According to DFT-r2SCAN, Zr2Al3 (Fdd2) has a lattice constant a of 9.591 Å, a lattice constant b of 13.94 Å, a lattice constant c of 5.568 Å, a density of 4.699 g/cm³, a mean distance to the nearest neighbour of 2.734 Å and a shortest distance between two atoms of 2.637 Å. Experimentally, it has a = 9.601, b = 13.906, c = 5.574 Å (on the paper's own axes) and a density of 4.7 g/cm³ (X-ray density).
At the DFT-HSE06 level, a (11-20)-oriented NbAuSe2 surface (P6_3/mmc) (8.5 Å film) (remark: doubtful: it includes the strain energy of another functional's geometry) shows a surface energy of 0.98 J/m².